VReB₃ (Cmcm) / DFT-PBE / formation energy -0.50 eV per atom
Cu₂ThO₄ (I4₁/a) / DFT-r2SCAN / formation energy -2.16 eV per atom
CoNi₂B₂ (C2/m) / DFT-r2SCAN / formation energy -0.27 eV per atom
LaPt₂Al (I4₁/amd) / DFT-r2SCAN / formation energy -1.23 eV per atom
SrHfSiO5 (C2/c) / DFT-r2SCAN / formation energy -3.46 eV per atom
LiCaLuAu (F4̄3m) / DFT-r2SCAN / formation energy -0.40 eV per atom
RbRuOF₄ (P2₁/m) / r²SCAN+rVV10 / formation energy -2.24 eV per atom
WNBr3 (Pmc21) / r²SCAN+rVV10 / formation energy -0.54 eV per atom
SrBe₂(PO₄)₂ (P2₁/c) / DFT-r2SCAN / formation energy -2.93 eV per atom
DyNi₂Si₂ (I4/mmm) / DFT-PBE / formation energy -0.86 eV per atom
IrGe (Cmc2₁) / DFT-r2SCAN / formation energy -0.28 eV per atom; vs expt.: IrGe (Pnma): formation enthalpy -66.21 kJ/mol (direct synthesis calorimetry)
U₂O₅ (Cm) / r²SCAN+U / formation energy -3.24 eV per atom
LiCuGaSe₃ (Cc) / DFT-r2SCAN / formation energy -0.69 eV per atom
KLu₂F₇ (Cmmm) / DFT-PBE / formation energy -3.81 eV per atom
Na₅Mn₅P₄N (P4/n) / DFT-r2SCAN / formation energy -0.62 eV per atom
RbCuHfTe3 (Cmcm) / DFT-r2SCAN / formation energy -0.91 eV per atom